First-principles data

| crystal | space group | system | functional | remark | calculated band gap [eV] | experiment |
|---|---|---|---|---|---|---|
| Al<sub>4</sub>PSb<sub>3</sub> | Amm2, orthorhombic | - | mTASK | - | 1.74 | - |
| LaVO<sub>4</sub> (lanthanum vanadate) | I4<sub>1</sub>/a, tetragonal | - | GW (G₀W₀@r2SCAN) | - | 5.07 | LaVO4 (monoclinic monazite, P21/c): band gap = 3.5 eV (powder) |
| TaPt<sub>2</sub>SSe<sub>5</sub> | P3m1, trigonal | P = 1 GPa | OFR2 | - | 0.00 | - |
| h-BN | P63/mmc | - | evGW@r2SCAN | - | 6.71 | band gap = 5.97 eV (hexagonal, single crystal) |
| In3Al2As3Sb2 | R3m | -1.5% biaxial strain in the (10-10) plane | HSE12s+SOC | doubtful: so small a gap may close between the k-points | 0.07 | - |
| Cd3Zn3S2Te4 | P3m1 | +2.25% shear strain between [1-100] and [0001] | GW (G₀W₀@r2SCAN) | - | 1.01 | - |
| ScAl4As5 | I-4 | on the lattice of GaAl4As5 | DD-RSH-CAM | - | 2.45 | - |
| SrZnCuGe2 | I-4m2 | - | HSE06 hybrid DFT | - | 0.00 | - |
| Rh3Al5 | P4mm | - | HSE06 hybrid DFT | - | 0.00 | - |
| AgNa<sub>2</sub>BiBr<sub>6</sub> | R3, rhombohedral | lattice fixed to that of KNa<sub>2</sub>BiBr<sub>6</sub> | PBEsol+D3(BJ) | - | 2.11 | - |
| Zr2BTe | R-3m | - | HSE12s | - | 0.00 | - |
| Sn3HfO8 | C2/m | - | HSE06 hybrid DFT | - | 3.77 | - |
| MoCu | Amm2, orthorhombic | lattice fixed to that of MoAg | LAK | - | 0.00 | - |
| Ir (iridium) | R-3m, rhombohedral | - | MS2 | - | 0.00 | Ir (phase not stated): band gap = 0 eV (metallic, no gap) |
| Y<sub>2</sub>Cl<sub>2</sub>IBr<sub>3</sub> | P1, triclinic | - | HISS | - | 5.12 | - |
| LaTi<sub>2</sub>Ge<sub>4</sub> | I4/mmm, tetragonal | - | SOGGA | - | 0.00 | - |